Calculated properties

CaLu2O4 (space group Pnma); an optimally tuned hybrid with spin-orbit coupling; computed bandgap energy 6.24 eV
perovskite CrSmO3, (100) surface; r2SCAN+U; surface formation energy 1.73 J m⁻²
intermetallic MgHgIn (space group P-62m), (11-21) surface; r²SCAN; surface formation energy 0.45 J m⁻²
ScRhGe (scandium rhodium germanide) (space group P-62m); r²SCAN; incompressibility 154 GPa
MgBeSe2 (magnesium beryllium selenide) (space group I-42d); HSE; computed bandgap energy 3.66 eV
diopside (MgCaSi2O6) (space group C2/c); r²SCAN (remark: without LO-TO splitting); highest-frequency Γ mode without LO–TO splitting 1069 cm⁻¹; vs measured: highest zone-centre phonon = 1074 cm⁻¹ (powder, FTIR absorption peak)
Cu5Na2Si4O14 (space group P-1); HSE (remark: with a line 87% as strong at 486 cm⁻¹); dominant Raman peak frequency from the HSE06 hybrid functional 101 cm⁻¹
hexagonal Li2O2 (space group P63/mmc); r2SCANh; E_f -1.52 eV per atom; vs measured: formation enthalpy = -634.1 kJ/mol (298 K, Kubaschewski thermochemical tables)